Simulation summary

crystal  symmetry  case  experiment  method  remark  magnetic moment per atom [μB/atom]
Co2Mn2Y  I4/mmm  (110) biaxial strain, ε = -0.5%  -  r²SCAN  doubtful  0.00
UAu2  Cmcm  -  -  GGA-PBEsol  -  0.87
Cr3Hf4C2N5  R3m  -  -  rMS-RPBEl  -  0.53
CoIr  Pm-3m  in the unit cell of IrAl  -  GGA-PBEsol  -  1.14
chromium monosulfide  P63/mmc  (0001) biaxial strain, ε = +1.2%  -  r²SCAN  -  0.00
AgCuPt2Mn4  C222  -  -  GGA-PBEsol  -  0.03
AlCuAgMn  F-43m  (001) biaxial strain, ε = +2%  -  GGA-PBEsol  -  0.90
SnMnCl6  P312  in the unit cell of MgSnCl6  -  GGA-PBEsol  -  0.62
PuRhGa  P-62m  -  -  mBEEF  not the ground state  1.76
C15 Ru2Np  -  -  -  GGA-PBEsol  -  0.88
Al2FeB2  P4/mbm  -  -  HSE06  -  0.25
In3Pd4Co  P2/m  (001) biaxial strain, ε = +1.6%  -  HSE12  -  0.00
PuRu2Si2  Fmmm  +3.6% biaxial strain in the (001) plane  -  GGA-PBEsol  not the ground state  0.00
CoLa2MgO6  R-3  +1.6% strain along [0001], no Poisson relaxation  -  optB86b-vdW  -  0.10
Ni6CoFe  Cmcm  (010) biaxial strain, ε = -0.5%  -  r²SCAN  -  1.17
Zn2CoMn  I4/mmm  under 6 GPa  -  LDA  -  1.10
NiCoCl6  P-31m  -  -  GGA-PBEsol  -  0.12
H2FeO2  C2/m  on the lattice of H2MnO2  -  rev-vdW-DF2  -  0.00
Pb4MnSe2Te3  I4mm  +2.4% biaxial strain in the (001) plane  -  TPSSh  not the ground state  0.50
Sn2InFe3  P6/mmm  -  -  GGA-PBEsol  -  0.00
MnTaP  Pnma  -  -  GGA-PBE  -  0.00
UNa2O3  C2/m  -  -  HISS  -  0.33
L10 NiFe  -  -1.2% uniaxial deformation along [001]  unstrained Fe0.5Ni0.5 (alloy, Fm-3m): saturation moment per atom = 1.69 μB (experimental value quoted from Swartzendruber et al.)  r²SCAN  -  1.72
inverse Heusler CoMn2Si  F-43m  -  -  LDA  -  0.75
Zn3CoLa  Pm-3m  under 10 GPa  -  r²SCAN  -  0.14
BiNiPd6  P4/mmm  -  -  HSE06  -  0.28
Ru3Cu2Co2  C2/m  -  -  WC  -  0.36
Ir3MnO8  R-3m  -  -  LDA  -  0.20
Cu4Fe3  R3  -  -  r²SCAN  -  1.24
Fe2PtPd3Ir2  Pmmm  on the lattice of Fe2PtPd3Ni2  -  GGA-PBEsol  -  0.95
PbCoGdSi2  Ama2  -  -  HSE06  -  1.40
Co2Pd2Cu  I4mm  -  -  r²SCAN  -  0.83